{"formula": "Cs2Ge2Cl3Br3", "sg": "No. 8", "xc": "DFT-PBEsol", "mean atomic volume [Å³ per atom]": 31.9}
{"formula": "La2RuCuSb4", "sg": "P-4m2", "case": "-0.5% biaxial strain in the (100) plane", "xc": "DFT-PBE", "electronic density of states near the Fermi level (within about 0.2 eV) [states/eV per atom]": 0.729, "electron spin polarization in an energy window around EF [%]": 1.42, "largest local spin magnetic moment μ_spin [Bohr magnetons]": 0.220, "elastic strain energy [meV/atom]": 0.404, "half-trace of the in-plane stress tensor (compression negative) [GPa]": -0.478}
{"formula": "Sc3Ga2AlN6", "sg": "Cm", "case": "at 4 GPa", "xc": "DFT-PBE", "mean atomic volume [Å³ per atom]": 12.3}
{"formula": "PbBr2", "sg": "No. 164", "xc": "rVV10", "ΔE relative to R-3m (form 1) [meV/atom]": -0.580}
{"formula": "NaLiS2", "sg": "No. 194", "xc": "HSE06@PBE", "calculated direct band gap [eV]": 1.983}
{"formula": "HfTi2O6", "sg": "No. 5", "case": "sheared by +1.5% between the [010] and [100] axes", "xc": "DFT-PBEsol", "elastic strain energy [meV/atom]": 0.255, "tangential stress [GPa]": 0.261}
{"formula": "CoPtCu2", "sg": "No. 47", "xc": "SevenNet-0 (machine-learned potential)", "remark": "doubtful: it relaxed to a cell whose proportions differ from the given one's by over 8%", "Voigt–Reuss–Hill shear modulus [GPa]": 51.16, "isotropic Young's modulus in the Voigt–Reuss–Hill (VRH) scheme [GPa]": 140.2, "ν (Hill average)": 0.370, "polycrystalline longitudinal elastic wave velocity vl [km/s]": 4.511, "transverse sound velocity vt of the polycrystalline aggregate [km/s]": 2.047, "θD from the mean sound velocity [K]": 292.5}
{"formula": "MgSnO3", "sg": "No. 160", "xc": "rev-vdW-DF2", "formation energy [eV per atom]": -1.96}
{"formula": "Mg3ZnO4", "sg": "No. 221", "case": "biaxial ε∥ = +2%, (001) plane", "xc": "HSE06@PBE", "calculated band gap [eV]": 3.74}
{"formula": "In5BN4P2", "sg": "No. 156", "case": "biaxial ε∥ = +1%, (0001) plane", "xc": "DFT-PBEsol", "elastic strain energy [meV/atom]": 2.168, "half-trace of the in-plane stress tensor (compression negative) [GPa]": 2.150}
{"formula": "PbO", "case": "sheet, +0.5% biaxial strain in its plane", "xc": "DFT-PBEsol", "hole effective mass (harmonic mean over directions) [m₀]": 1.415, "elastic strain energy [meV/atom]": 0.081, "mean in-plane stress (σxx + σyy)/2 (negative in compression) [N/m]": 0.274}
{"formula": "CoNi3Si4", "sg": "R3", "case": "+1.5% biaxial strain in the (0001) plane", "xc": "DFT-PBE", "mean atomic volume [Å³ per atom]": 11.5}
{"formula": "InGa4AlN6", "sg": "No. 146", "xc": "PET-OMat-S+D3(BJ) (machine-learned potential)", "single-crystal elastic constant C44 [GPa]": 88.27, "ν (Hill average)": 0.252, "estimated Vickers hardness (empirical correlation) [GPa]": 15.10, "polycrystalline longitudinal elastic wave velocity vl [km/s]": 7.184, "transverse sound velocity vt of the polycrystalline aggregate [km/s]": 4.135, "θD from the mean sound velocity [K]": 598.1}
{"formula": "AgIn4", "sg": "No. 139", "xc": "PET-OMat-S (machine-learned potential)", "remark": "doubtful: it relaxed to a cell whose proportions differ from the given one's by over 8%; without LO-TO splitting", "top zone-centre optical mode [cm⁻¹]": 102}
{"formula": "Hf3GeO8", "sg": "No. 12", "xc": "vdW-DF2", "hole effective mass (harmonic mean over directions) [m₀]": 1.994}
{"formula": "Ge3CoP3", "sg": "No. 4", "xc": "DFT-PBE", "cell parameter a [angstrom]": 6.117, "lattice constant b [angstrom]": 5.894, "c-axis lattice parameter [angstrom]": 13.18, "interaxial angle β in the conventional cell [deg]": 90.20}
{"formula": "Sn6SSe3Te2", "sg": "No. 12", "case": "biaxial ε∥ = -2.4%, (001) plane", "xc": "DFT-r2SCAN", "mean atomic volume [Å³ per atom]": 27.7}
{"formula": "InGaScAlO6", "sg": "No. 146", "xc": "DFT-PBE", "cell parameter a [angstrom]": 5.221, "c-axis lattice parameter [angstrom]": 13.92, "density ρ [g/cm³]": 5.344, "average distance from each atom to its closest neighbor [angstrom]": 1.984, "minimum first-shell coordination distance d_min of In [angstrom]": 2.105, "largest In–ligand distance in the first coordination shell [angstrom]": 2.313}
{"formula": "Au10CdSn", "sg": "C2", "case": "+0.75% biaxial strain in the (001) plane", "xc": "DFT-PBE", "electronic density of states near the Fermi level (within about 0.4 eV) [states/eV per atom]": 0.294, "elastic strain energy [meV/atom]": 0.688, "half-trace of the in-plane stress tensor (compression negative) [GPa]": 1.031}
{"formula": "Ba2CuTeSe6", "sg": "I4/m", "xc": "DFT (LDA)", "remark": "doubtful: it includes the strain energy of another functional's geometry", "formation energy [eV per atom]": -0.82}
{"formula": "Cd2ZnSe3", "sg": "No. 119", "case": "biaxial ε∥ = +1%, (001) plane", "xc": "PET-OMat-S (machine-learned potential)", "elastic strain energy [meV/atom]": 0.856, "half-trace of the in-plane stress tensor (compression negative) [GPa]": 0.484}
{"formula": "Sc2CuSnN4", "sg": "No. 187", "xc": "DFT-PBEsol", "mean atomic volume [Å³ per atom]": 13.1}
{"formula": "W3NbSi8", "sg": "No. 12", "xc": "PET-OMat-S (machine-learned potential)", "remark": "without LO-TO splitting", "top zone-centre optical mode [cm⁻¹]": 416}
{"formula": "RhCuCd4", "sg": "No. 97", "xc": "DFT-PBE", "remark": "doubtful: the k-mesh, or the interpolation on it, may be too coarse", "electronic density of states near the Fermi level (within about 0.2 eV) [states/eV per atom]": 0.222}
{"formula": "WNi2Al", "sg": "No. 225", "case": "in the TiNi2Al lattice", "xc": "PET-OMat-S (machine-learned potential)", "B0 [GPa]": 219}
{"formula": "AgPb", "sg": "No. 221", "xc": "DFT-PBEsol", "calculated band gap [eV]": 0.00}
{"formula": "zinc blende SiC", "xc": "GFN1-xTB (tight binding)", "energy per atom referenced to the P63mc structure [meV/atom]": -14.23}
{"formula": "WNbP2Br2", "sg": "No. 187", "case": "biaxial ε∥ = -1.6%, (0001) plane", "xc": "rev-vdW-DF2", "calculated band gap [eV]": 0.00}
{"formula": "Rb2MgNiF6", "sg": "No. 166", "xc": "PBE+U", "total magnetic moment per atom [μB/atom]": 0.20}
{"formula": "MgZnO2", "sg": "No. 156", "case": "biaxial ε∥ = +3%, (0001) plane", "experimental value": "MgZnO2 (alloy, P63mc): band gap 4.5 eV (film)", "xc": "GW (G0W0 from PBE)", "calculated direct band gap [eV]": 3.489}
{"formula": "Ga5AlP5As", "sg": "Cm", "xc": "GFN1-xTB (tight binding)", "Voigt–Reuss–Hill shear modulus [GPa]": 30.47, "isotropic Young's modulus in the Voigt–Reuss–Hill (VRH) scheme [GPa]": 77.36, "ν (Hill average)": 0.270, "estimated Vickers hardness (empirical correlation) [GPa]": 4.601, "polycrystalline longitudinal elastic wave velocity vl [km/s]": 5.221, "transverse sound velocity vt of the polycrystalline aggregate [km/s]": 2.933}
{"formula": "CoCu", "sg": "No. 12", "case": "uniaxial [100] strain of -1.6%", "xc": "DFT-PBE", "mean atomic volume [Å³ per atom]": 11.4}